formula  space group  expt.  functional  V/N [Å^3/atom]
CrTiS3  R-3, no. 148  -  r²SCAN  17.7
Cs2TeI2Br4  I4/mmm, no. 139  -  r2SCAN+rVV10  38.8
Tb3Cu4Sn4  Immm, no. 71  -  r²SCAN  20.6
NbW6Mo  Cmmm, no. 65  -  r²SCAN  16.1
Sr2Rh2Ga  C2/c, no. 15  -  r²SCAN  22.9
C10H4ClNO2S2  Pnma, no. 62  -  r2SCAN+rVV10  11.7
La2USe5  Pnma  -  r2SCAN+rVV10  26.3
CsMg(NH)(NH2)  Pnma, no. 62  -  r²SCAN  13.9
Ba3Pd2Zn4  C2/m  -  r²SCAN  27.2
Rb3AlF7  P4/mbm, no. 127  -  r²SCAN  16.8
C8H14  P21/c, no. 14  volume 8.99 Å³/atom (150 K, diffraction)  r2SCAN+rVV10  8.2
C12H13ClO  Cc, no. 9  -  r2SCAN+rVV10  9.9